{"formula": "hexagonal NiCrP", "sg": "P6̄2m, hexagonal", "xc": "mBEEF", "N(E) within ~0.4 eV of EF [states/eV per atom]": 0.441, "spin polarization near the Fermi level [%]": 38.43, "maximum local spin moment [μB]": 2.929}
{"formula": "antifluorite ReK₂Br₆", "sg": "Fm3̄m, cubic", "xc": "DFT-PBEsol", "remark": "not the ground state", "ΔEf [eV/atom]": -1.10, "measured": "formation enthalpy = -1036 kJ/mol (solution thermochemistry)"}
{"formula": "monoclinic Mo₅Ta₃C₄N₄", "sg": "Cm, monoclinic", "xc": "DFT-r2SCAN", "N(E) within ~0.4 eV of EF [states/eV per atom]": 0.317}
{"formula": "trigonal Ta₄Ba₅O₁₅", "sg": "P3̄m1, trigonal", "case": "In_Ta center (3-fold site), substituted fraction x = 1/4", "xc": "MACE-MPA-0+D3(BJ) (machine-learned potential)", "substitution energy [eV]": 8.25}
{"formula": "trigonal Sn₆MgBa₂", "sg": "P3̄m1, trigonal", "case": "(112̄0) surface, film thickness 13.9 Å", "xc": "r2SCAN+D3(BJ)-ATM", "calculated band-gap energy [eV]": 0.00}
{"formula": "CoPt2Cu", "sg": "P4/mmm", "xc": "DFT (LDA)", "N(E) within ~0.2 eV of EF [states/eV per atom]": 0.799, "Fermi velocity averaged over the Fermi surface [10⁵ m/s]": 4.028, "spin polarization near the Fermi level [%]": -40.45, "maximum local spin moment [μB]": 1.880}
{"formula": "orthorhombic Au₅Cr₃", "sg": "Cmmm, orthorhombic", "xc": "DFT-r2SCAN", "remark": "not the ground state", "lattice parameter along the a axis [Å]": 7.445, "lattice constant b [Å]": 8.477, "c [Å]": 4.326}
{"formula": "Ti5VGa6", "sg": "Immm", "case": "(001) surface, 11.7 Å film", "xc": "BEEF-vdW", "electron work function [eV]": 4.17}